Simulation summary

- Bi2Si2O7 [C2/m, No. 12], at 12 GPa: MS0 calculated energy gap 3.02 eV
- ZnAsTe [Pmn21]: DFT-r2SCAN atomic volume 23.8 A^3/atom
- ordered AuBr0.5I0.5 [P-42_1m, No. 113], +1% uniaxial strain along [110]: rVV10 frequency of the lowest Γ-point optical mode (negative values denote imaginary frequencies) 20.59 cm^-1
- magnesium copper oxide MgCuO2 [Cmme, No. 67], -3% uniaxial strain along [010]: mBEEF near-Fermi-level density of states (DOS, window half-width ≈ 0.2 eV) 0.246 states/eV per atom
- LuIr2Al3 [P6/mmm]: DFT-PBEsol near-Fermi-level density of states (DOS, window half-width ≈ 0.2 eV) 0.558 states/eV per atom, polycrystalline shear modulus in the Voigt-Reuss-Hill approximation 83.05 GPa, polycrystalline Young's modulus (Hill) 212.0 GPa, second-order elastic constant C11 242.0 GPa, second-order elastic constant C12 97.01 GPa, second-order elastic constant C13 100.9 GPa
- tantalum niobium carbide TaNbC [P31m, No. 157]: DFT-r2SCAN atomic volume 13.9 A^3/atom
- Ti3S2Se4 [P-3m1, No. 164]: r²SCAN+rVV10 (remark: without LO-TO splitting) maximum zone-center phonon frequency (no LO-TO splitting) 372 cm^-1
- hafnium carbide Hf2C [P-31m, No. 162]: DFT-r2SCAN volumetric mass density 12.65 g cm⁻³, avg. NN distance rNN 2.288 Å, cell parameter a 5.632 Å, lattice constant c 5.292 Å, average of the 3 shortest interatomic distances from the Hf site 2.292 Å
- calcium aluminum oxide Ca3AlO [Pm-3m, No. 221], -0.5% uniaxial strain along [110]: DFT-PBEsol (remark: doubtful: the k-mesh, or the interpolation on it, may be too coarse) energy relative to the unstrained structure 0.171 meV atom⁻¹, uniaxial stress (tension positive) -0.471 GPa
- LaRh2B2N [I4/mmm, No. 139]: MACE-MPA-0 (machine-learned potential) atomic volume 12.5 A^3/atom
- CdGaAsO [R3m, No. 160]: DFT-PBEsol enthalpy of formation -0.70 eV atom⁻¹
- WPt2 [Immm], +3% biaxial strain in the (001) plane, other dimensions held: DFT-r2SCAN avg. NN distance rNN 2.743 Å, shortest bond length from Pt to its first coordination sphere 2.720 Å, maximum first-shell Pt–neighbour separation r_max 2.869 Å
- Cu2AuSn2 intermetallic [P3m1, No. 156]: DFT-HSE06 near-Fermi-level density of states (DOS, window half-width ≈ 0.2 eV) 0.309 states/eV per atom
- ordered ZrS1.5Se0.5 [P3m1, No. 156], on the lattice of Mo2S3Se: rev-vdW-DF2 near-Fermi-level density of states (DOS, window half-width ≈ 0.2 eV) 0.538 states/eV per atom
- AlBN2 [P3m1, No. 156], at 10 GPa: DD-r²SCANH calculated min. direct gap 7.675 eV
- NaCdIrH6 [F-43m], at 2.5 GPa: HISS+SOC frequency of the lowest Γ-point optical mode (negative values denote imaginary frequencies) 80.99 cm^-1
- wurtzite ZnO [P63mc]: DFT-PBEsol atomic volume 11.9 A^3/atom; vs experimental value: volume = 11.80 Å³/atom (diffraction)
- Zn2AsBr [I-42d, No. 122]: DFT-r2SCAN (remark: without LO-TO splitting) maximum zone-center phonon frequency (no LO-TO splitting) 299 cm^-1
- Sr4Ir4AlGaSi2 [I4mm]: DFT (LDA) atomic volume 22.0 A^3/atom
- V3S2 [I4/mmm]: optB88-vdW enthalpy of formation -0.83 eV atom⁻¹
- cesium thallium oxide CsTlO2 [R-3m, No. 166]: DFT-PBEsol atomic volume 17.9 A^3/atom
- Ti3BC3 [P4/mmm, No. 123]: DFT-r2SCAN resistivity ρ at 300 K 30.9 μΩ·cm
- Nb3Ti2Mo4 intermetallic [P-3m1, No. 164], on the lattice of Nb3W2Mo4: MS-PBEl (remark: doubtful) near-Fermi-level density of states (DOS, window half-width ≈ 0.2 eV) 1.062 states/eV per atom
- FePd [I41/amd], +0.5% biaxial strain in the (001) plane: DFT-r2SCAN frequency of the lowest Γ-point optical mode (negative values denote imaginary frequencies) -228.7 cm^-1